Calculations on PbCaHf2O6 (P4/mmm) with HSE06@PBE yield a calculated band-gap energy of 4.47 eV.

Calculations on wurtzite AlP (P63mc) (at 3 GPa) with PBEsol (remark: without LO-TO splitting) yield a highest-frequency Γ mode without LO–TO splitting of 450 cm^-1.

In experiments on Mg0.5Zn0.5O (alloy, P63mc), the band gap is 4.5 eV (film). Calculations on ordered Mg0.5Zn0.5O (P4/mmm, #123) (+3% equibiaxial strain in (001), other strain components zero) with PBEsol yield a calculated band-gap energy of 1.16 eV.

With PET-OMAD-S (machine-learned potential), we obtain for RhAuGe2 (Pmn21, #31) a lowest ω_opt(Γ) (< 0 if imaginary) of 57.60 cm^-1.

Calculations on TlAlAs2 (P4/mmm, #123) with PET-MAD-S 1.6 (machine-learned potential) yield a C44 of 3.48 GPa and a Hill-averaged Poisson ratio of 0.407.

With PET-OMAD-S (machine-learned potential), we obtain for ordered W0.75Mo0.25O3 (I4mm, #107) ((001) in-plane biaxial strain of -3%) an energy difference ΔE with respect to the unstrained lattice of 30.98 meV atom⁻¹ and a direction-averaged in-plane stress σip (positive for tension) of -11.38 GPa.

Calculations on RuRh (Cmmm) with revPBE yield a N(E) within ~0.2 eV of EF of 1.685 states/eV per atom and a mean Fermi velocity ⟨vF⟩ of 4.022 10⁵ m/s.

With r²SCAN, we obtain for a 2D form of ThTe3 an electron affinity (EA) of 4.72 eV.

With LAK, we obtain for BaPtSn (P-6m2) (remark: doubtful: it includes the strain energy of another functional's geometry) an enthalpy of formation of -0.79 eV atom⁻¹.

Calculations on InPS2Te2 (C2, #5) ((001) in-plane biaxial strain of -3%) with HSE06@PBE yield a calculated band-gap energy of 0.89 eV.

Calculations on CuSb2GaTe5 (P3m1, #156) ((0001) in-plane biaxial strain of +2.4%) with PBE+D3(BJ) (remark: doubtful) yield an energy difference ΔE with respect to the unstrained lattice of 6.604 meV atom⁻¹.

With PBE, we obtain for Hf5SiN8 (I-4, #82) a harmonic mean of the directional hole effective masses of 1.266 m0.

With Stillinger-Weber (force field), we obtain for Hg6SSe5 (P3m1, #156) a C44 of 17.68 GPa, a Hill-averaged Poisson ratio of 0.338, an aggregate compressional wave velocity VP of 3.133 km/s, a polycrystalline shear wave velocity of 1.549 km/s and a θD from the mean sound velocity of 171.3 K.

With PBE+D3(BJ), we obtain for MnBi2Te4 (R-3m, #166) (-4.5% axial strain along [11-20] at fixed cross-section) a mean nearest-neighbour (NN) spacing of 2.921 Å, a shortest Te nearest-neighbour distance of 2.813 Å and a d_max from Te to its first coordination shell of 3.047 Å.

With PBE, we obtain for a sheet of TeMoO6 a Fermi-level density of states of 0.241 states/eV per atom.

Calculations on a 2D form of AgP2BiSe6 (in-plane strain: -3%, biaxial) with PW91 (remark: doubtful) yield an electron affinity (EA) of 4.11 eV.